Within HSE06, ZnWO₄ (zinc tungstate) (P2/c) is found to have a cell parameter a of 4.696 Å, a unit cell dimension b of 5.748 Å and a c lattice constant of 4.910 Å. In experiments on it, a = 4.68, b = 5.712, c = 4.933 Å (wolframite, powder x-ray diffraction, on the paper's own axes). The (101̄0) surface of GaPd₂Sc (P6₃/mmc) (3.7 Å thin film) was studied in PET-OMat-S (machine-learned potential), where its surface energy per unit area equals 1.56 J/m^2. Ta substituting for Nb (site 2 of 2) in AlNbO4 (P2) (16.7% Ta) was studied in optB86b-vdW, where its calculated max. energy gap near E_F equals 3.314 eV and its calculated energy gap between occupied and unoccupied states equals 3.314 eV. Bi₂Li₃Na₂Cs (P3m1) was studied in LDA, where its formation energy per atom equals -0.47 eV atom⁻¹. Within OFR2, W₂TaHfSi₂ (Fmm2) is found to have a near-Fermi-level density of states (DOS, window half-width ≈ 0.2 eV) of 0.717 states/eV per atom. Within r2SCAN+D3(BJ)-ATM, the (100) surface of Cu₂PdHf₂ (P4/mbm) (3.4 Å thin film) (remark: doubtful) is found to have a near-Fermi-level density of states (DOS, window half-width ≈ 0.2 eV) of 0.913 states/eV per atom. Within HSE06, rhodium incorporated on the magnesium sublattice (Rh_Mg) in ringwoodite (magnesium orthosilicate) (1 out of 8) is found to have a cell parameter a of 8.109 Å, an average bond length at the dopant site (6 nearest neighbors) of 2.142 Å and a ΔV/V (per-atom volumes) of 1.792 %. Within HSE06, Al₂In₄P₃As₃ (R3) is found to have a calculated max. energy gap near E_F of 1.370 eV and a calculated energy gap between occupied and unoccupied states of 1.370 eV. Ca5Ge3O (Fmmm) was studied in HSE06, where its near-Fermi-level density of states (DOS, window half-width ≈ 0.4 eV) equals 0.430 states/eV per atom. K2Ni3S4 (Fddd) was studied in HSE06, where its calculated lowest direct band-gap energy E_dir equals 2.452 eV. Within HSE06, AgAu₂Sr₅ (Fmmm) is found to have a near-Fermi-level density of states (DOS, window half-width ≈ 0.4 eV) of 0.531 states/eV per atom. Al₃Au₃SeS₅ (Cm) was studied in HISS (remark: doubtful), where its electron effective mass m* equals 0.30 m_e.